antiperovskite Co4N by r²SCAN -> cell length a 3.709 Å, volumetric mass density 8.131 g/cm3, average nearest-neighbor distance 2.008 Å, minimum first-shell distance around N 1.854 Å, longest N bond length in the first coordination shell 1.854 Å [expt.: a = 3.738 Å]
WCl6 (R-3), +4.5% shear strain between [1-100] and [11-20] by GLLB-SC -> calculated lowest direct bandgap 3.106 eV
monoclinic C10H10At2N2Pd (No. 12) by revM06 -> calculated band gap 3.9 eV
orthorhombic Al8Ir3Pt2Rh3 (No. 42), ordered, space group Fmm2, 57% unlike pairs by r²SCAN -> cell length a 6.475 Å, b-axis length 8.203 Å, c-axis lattice parameter 16.40 Å, volumetric mass density 11.37 g/cm3, average nearest-neighbor distance 2.590 Å
tetragonal B2Co2La (No. 139), uniaxial [001] strain of +3%, laterally clamped by r²SCAN -> average nearest-neighbor distance 2.204 Å, minimum first-shell distance around B 1.978 Å, longest B bond length in the first coordination shell 1.978 Å
monoclinic Cu3O4Sn (No. 7) by PBEsol+DMFT -> calculated band gap 0.0 eV
ZrMn6Ge6 (P6/mmm), spins parallel by r²SCAN -> average DOS within approximately ±0.4 eV of the Fermi level 0.350 states/eV per atom, max. atomic spin moment m_s 2.414 Bohr magnetons [expt.: ZrMn6Ge6 (P6/mmm): ordered moment 2.06 μB (for Mn, 300 K, neutron powder diffraction)]
monoclinic Rb2S4SrZn2 (No. 12) by RS-DDH -> calculated lowest direct bandgap 3.939 eV
orthorhombic GaInNa2Te4 (No. 38) by WC (remark: doubtful: it includes the strain energy of another functional's geometry) -> formation enthalpy -0.5 eV/atom
SrPO3 (I4/mmm) by r²SCAN -> onset of the high-absorption region (α ≥ 10/μm) 2.663 eV, reflectivity R(λ = 589 nm) 20.62 %, refractive index at 589 nm 2.664, extinction coefficient k at 589 nm 0.000, refractive index at 193 nm 1.976, extinction coefficient k at 193 nm 0.324
Cu2HgGeS4 (Pmn21), at 12 GPa by HSE -> onset of the high-absorption region (α ≥ 10/μm) 3.366 eV, reflectivity R(λ = 589 nm) 22.63 %, refractive index at 589 nm 2.804, extinction coefficient k at 589 nm 0.157, refractive index at 193 nm 2.553, extinction coefficient k at 193 nm 1.667
orthorhombic BrCl3Sn (No. 31) by MACE-MPA-0+D3(BJ) (machine-learned potential) -> atomic volume 35 Å3/atom